ordered GaAs0.25P0.25Sb0.5 (space group Pm), neutral P interstitial, 32-atom supercell, elemental reference states by r²SCAN => defect formation energy 2.1 eV
H4PF (space group P63mc), O substituting for F, 1 in 6 by PBEsol => a-axis lattice constant 5.769 Å, lattice parameter c 9.295 Å, average distance from the dopant site to its nearest neighbor 0.981 Å, relative change in volume per atom 0.865 %
C2 Ge2 Pb1 Si3 (space group Pm) by PET-MAD-S 1.6 (machine-learned potential) (remark: doubtful: it relaxed to a cell whose proportions differ from the given one's by over 8%) => Debye temperature from elastic constants 323.3 K
ordered Cd0.5Mg0.5Te (space group P3m1), (11-20) face, d_slab = 6.9 Å by r²SCAN => computed smallest direct gap 2.639 eV
ordered Sb2Te2.5Se0.5 (space group Cm), (0 1 0) face, d_slab = 4.2 Å by r²SCAN => ionization potential (IP) 5.0 eV
O1 Sn1, Sn-site In in a sheet, doped with 5.56% indium by PBE+D3(BJ) (remark: doubtful) => DOS near EF (about ±0.4 eV) 0.088 states/eV per atom
Al2 Ga1 N3 (space group Imm2), (0 1 0) face, d_slab = 9.4 Å by PBEsol => surface energy σ 2.4 J/m²
Al1 Cr4 Cu1 S8 (space group I-4m2), S-site Br (next to 3 Cr and 1 Cu), 1-in-16 replacement by LDA (remark: doubtful: the moment doesn't fit the electron count, so bands are partly filled on this k-mesh) => total spin magnetic moment of the cell 23.56 μB, maximum local spin moment 2.834 μB
Ge2 Ta1 (space group Fddd), (0 0 1) face, d_slab = 11.1 Å by PET-MAD-S 1.6 (machine-learned potential) => surface energy σ 1.6 J/m²
Ga1 N1, thin film exposing the (10-10) face, thickness ≈ 14 Å, In substituted for the outermost Ga by HSE06@PBE => computed smallest direct gap 1.580 eV
marcasite-type OsP2 by HSE06 => computed maximum gap around the Fermi energy 1.489 eV, computed HOMO-LUMO energy gap ΔEHL 1.489 eV [measured: optical gap 1.2 eV (ceramic, 298 K, approximate, sintered sample, diffuse reflectance)]
In1 Te1 (space group P6_3/mmc) by PBE+D3(BJ) => volume 35 Å³/atom [measured: In1 Te1 (Fm-3m): volume 29.22 Å³/atom (diffraction)]
InBP2 (space group P-4m2), Zn substituting for B, 1 in 8 by PBE => ΔE_sub -1.5 eV
Co1 Fe2 Pt1 (space group Pmm2) by PBE => DOS near EF (about ±0.4 eV) 0.728 states/eV per atom, spin polarization near the Fermi level -52.22 %, maximum local spin moment 2.872 μB
Cu1 Mn1 Se2 (space group R-3m), (11-20) face, d_slab = 3.7 Å by PET-OMat-S (machine-learned potential) => surface energy σ 0.2 J/m²
Bi2 O2 S1 (space group I4/mmm), (1 0 1) face, d_slab = 3.7 Å by HSE06@PBE => ionization potential (IP) 5.8 eV
AlBN2 (space group R3m), (11-20) surface, 7.2 Å film by HSE03 => computed energy gap 2.8 eV
ordered Hg0.5Cd0.5S0.5Te0.5 (space group P3m1), (11-20) face, d_slab = 4.4 Å by CHGNet 0.3.0 (machine-learned potential) => surface energy σ 0.0 J/m²
vacancy-ordered double perovskite Cs2TeCl6 (space group Fm-3m), (111) surface, 18.7 Å film by PBE => surface energy σ 0.0 J/m²
rock-salt YN (space group Fm-3m), (0 0 1) face, d_slab = 12.3 Å by PBE => computed smallest direct gap 0.230 eV [measured: bulk YN (Fm-3m): smallest direct gap 1.45 eV (powder, optical absorption edge)]
Cd1 O1 S3 Zn3 (space group Amm2) by SevenNet-l3i5 (machine-learned potential) => volume 20 Å³/atom
In1 O3 Sc1 (space group C2/m), (1 0 0) face, d_slab = 11.5 Å by PBEsol (remark: doubtful: it includes the strain energy of another functional's geometry) => surface energy σ 1.1 J/m²
ordered InP0.5Sb0.5 (space group R3m) by SevenNet-l3i5 (machine-learned potential) => volume 32 Å³/atom
ordered GaTe0.5Se0.5 (space group P6_3mc), nanosheet, 1-layer-thick film by revTPSS (remark: doubtful) => E_vac − E_CBM 3.7 eV
ordered Hf0.25Zr0.75N (space group P-6m2), (11-20) face, d_slab = 6.3 Å by PET-OMAD-S (machine-learned potential) => surface energy σ 2.5 J/m²
Mo1 O8 V2 (space group Cm) by rVV10 (remark: doubtful) => electron effective mass m* 1.31 m_e
N1 Ta1, thin film exposing the (11-20) face, thickness ≈ 9 Å, W substituted for the outermost Ta by PBEsol => computed energy gap 0.0 eV
ordered Mg0.25Cd0.5Zn0.25O (space group P3m1), (11-20) face, d_slab = 8.5 Å by PBEsol => computed smallest direct gap 0.822 eV
B1 Br2 N1 Y2, N-site O in a sheet, 1-in-4 replacement by PBE => a-axis lattice constant 3.859 Å, lattice constant b 7.024 Å, separation of the outermost nuclei along the surface normal 6.846 Å, average distance from the dopant site to its nearest neighbor 1.449 Å, ΔA_atom/A_atom -0.558 %
ordered Al0.25Ga0.75Sb (space group P-43m), Al-site Zn, 1-in-4 replacement by PBE => computed HOMO-LUMO energy gap ΔEHL 0.000 eV
Cd2 Te3 Zn1 (space group Pm) by r²SCAN => ΔHf -0.6 eV atom⁻¹
Ge2 Lu1 O7 Sc1 (space group C2) by vdW-DF => computed energy gap 4.0 eV